Calculated properties

Formula & Symmetry & Case & Functional & Result & experimental value \\
\hline
orthorhombic HfZrAs$_2$Br$_2$ & Pmm2 & - & r2SCAN+rVV10 & magnetization M 0.0 μB/atom & - \\
BaCoF$_{5}$ & C2/m & - & r2SCAN+U & largest atomic magnetic moment 3.08 Bohr magnetons; saturation magnetization 0.00 T; energy gain of the FM state over the most stable alternative spin configuration -55.1 meV per magnetic atom & - \\
CsTi$_{2}$Cl$_{7}$ & P2$_{1}$/m & - & r2SCAN+rVV10 & crystallographic density D$_{x}$ 3.04 g cm⁻³; energy above the convex hull of competing phases -13 meV atom⁻¹; cohesive energy E$_{c}$ 4.10 eV per atom & - \\
SrRu2O6 & R32 & - & r2SCAN & largest atomic magnetic moment 1.22 Bohr magnetons; saturation magnetization 0.00 T; energy gain of the FM state over the most stable alternative spin configuration -190.8 meV per magnetic atom & SrRu2O6 (P-31m): ordered moment = 1.425 μB (for Ru, 7.5 K, neutron powder diffraction) \\
CsLi$_{5}$S$_{3}$ & P4/nmm & - & r2SCAN & magnetization M 0.0 μB/atom & - \\
LiFeO$_{2}$ & Pmmn & - & r2SCAN with spin-orbit coupling in second variation & magnetic anisotropy energy density K calculated with the r²SCAN functional 0.02 MJ/m³; r2SCAN MAE per magnetic atom 0.005 meV; orbital moment m$_{L}$ of the most magnetic atom calculated with r²SCAN 0.014 Bohr magnetons & - \\
P$_{4}$S$_{3}$Br$_{2}$ & R3m & - & r2SCAN+D4 & average volume per atom 31 Å³ per atom & - \\
Ga$_{5}$P$_{3}$Se$_{3}$ & I2$_{1}$2$_{1}$2$_{1}$ & - & HSE06 & average volume per atom 23 Å³ per atom & - \\
MnNb$_{3}$S$_{6}$ & P6$_{3}$22 & - & r2SCAN+rVV10 & average volume per atom 18 Å³ per atom & - \\
orthorhombic Ca2Si & Pnma & - & evGW0 from PBE & smallest direct gap from eigenvalue self-consistent GW0 0.91 eV & band gap = 0.9 eV (298 K) \\
Sr2CrRuO6 (strontium chromium ruthenium oxide) & Fm-3m & - & r2SCAN & largest atomic magnetic moment 2.14 Bohr magnetons; saturation magnetization 0.00 T; energy gain of the FM state over the most stable alternative spin configuration -330 meV per magnetic atom & - \\
UPdGa5 & P4/mmm & - & r2SCAN & average volume per atom 18 Å³ per atom & - \\
AgMgPtO$_{4}$ & Imma & - & r2SCAN & spin polarisation of the current along its most favourable direction 0.0 %; maximal altermagnetic spin-splitting energy 0.00 eV; mean altermagnetic spin-splitting energy ⟨ΔE⟩ 0.000 eV; altermagnetic (AM) stabilisation energy ΔE = min(E$_{non}$-AM) − min(E$_{AM}$) -47.3 meV per magnetic atom & - \\
BaGaSiH & P3m1 & start: r²SCAN & G₀W₀@r2SCAN & minimum direct G0W0 band gap (r2SCAN starting point) 1.59 eV; smallest vertical gap minus band gap by single-shot GW on r2SCAN orbitals 0.51 eV & - \\
Hf$_{5}$Zr$_{4}$C & P6$_{3}$/mmc & spin-unpolarized & r2SCAN & formation energy per atom -0.2 eV per atom & - \\
LiVCl$_{3}$ & P$\bar{3}$1m & - & r2SCAN+U+rVV10 & crystallographic density D$_{x}$ 2.77 g cm⁻³ & - \\
TiV$_{2}$O$_{7}$ & P6$_{3}$/mmc & - & r2SCAN & crystallographic density D$_{x}$ 2.42 g cm⁻³; energy above the convex hull of competing phases -22 meV atom⁻¹; cohesive energy E$_{c}$ 6.14 eV per atom & - \\
Th$_{2}$ZrS$_{6}$ & P$\bar{6}$2m & - & HSE06 & calculated E$_{g}$ (direct) 0.70 eV & - \\
Nb$_{2}$CBi & P$\bar{3}$m1 & - & r2SCAN & magnetization M 0.0 μB/atom & - \\
BiMgO2I & P4mm & - & PBE & calculated E$_{g}$ (direct) 2.29 eV & - \\
Fr$_{2}$Rb$_{2}$V$_{3}$F$_{10}$ & I4/mmm & - & r2SCAN+U & magnetization M 0.0 μB/atom & - \\
CaAl2Si2-type BaMg2As2 & P-3m1 & - & HSE06 & calculated E$_{g}$ (direct) 2.16 eV & - \\
LaBiFeAuO$_{6}$ & Pc & - & r2SCAN+U & largest atomic magnetic moment 3.93 Bohr magnetons; saturation magnetization 0.00 T; energy gain of the FM state over the most stable alternative spin configuration -11.9 meV per magnetic atom & - \\
Mn$_{2}$O$_{3}$(OH) & Pmn2$_{1}$ & - & r2SCAN+U & crystallographic density D$_{x}$ 4.45 g cm⁻³; energy above the convex hull of competing phases 36 meV atom⁻¹; DOS at the Fermi level 0.26 per eV per atom & - \\
Ta$_{2}$O$_{5}$ & I$\bar{4}$m2 & - & r2SCAN & crystallographic density D$_{x}$ 7.55 g cm⁻³; energy above the convex hull of competing phases 61 meV atom⁻¹; cohesive energy E$_{c}$ 7.33 eV per atom & Ta2O5 (phase not stated): density = 8.24 g/cm³, cohesive energy = 7.16 eV per atom (atomization enthalpy at 298 K, from measured heats, thermochemical cycle) \\
LaThN$_{2}$Cl & P3m1 & - & r2SCANh & calculated E$_{g}$ (direct) 2.60 eV; crystallographic density D$_{x}$ 6.90 g cm⁻³; energy above the convex hull of competing phases -75 meV atom⁻¹ & - \\
Nb$_{2}$CrB$_{6}$ & P6/mmm & spin-unpolarized & r2SCAN & formation energy per atom -0.6 eV per atom & - \\
L10 PdCd & - & - & r2SCAN & magnetization M 0.0 μB/atom & - \\
KNaO & P4/nmm & - & r2SCAN & formation energy per atom -1.3 eV per atom & - \\
Li$_{7}$Ag$_{5}$S$_{6}$ & C2 & - & r2SCAN+rVV10 & magnetization M 0.0 μB/atom & - \\
Te$_{2}$O$_{3}$F$_{2}$ & P$\bar{1}$ & - & r2SCAN+rVV10 & formation energy per atom -1.6 eV per atom & - \\
ScFePd$_{2}$ & I4/mmm & - & PBE & formation energy per atom -0.4 eV per atom & - \\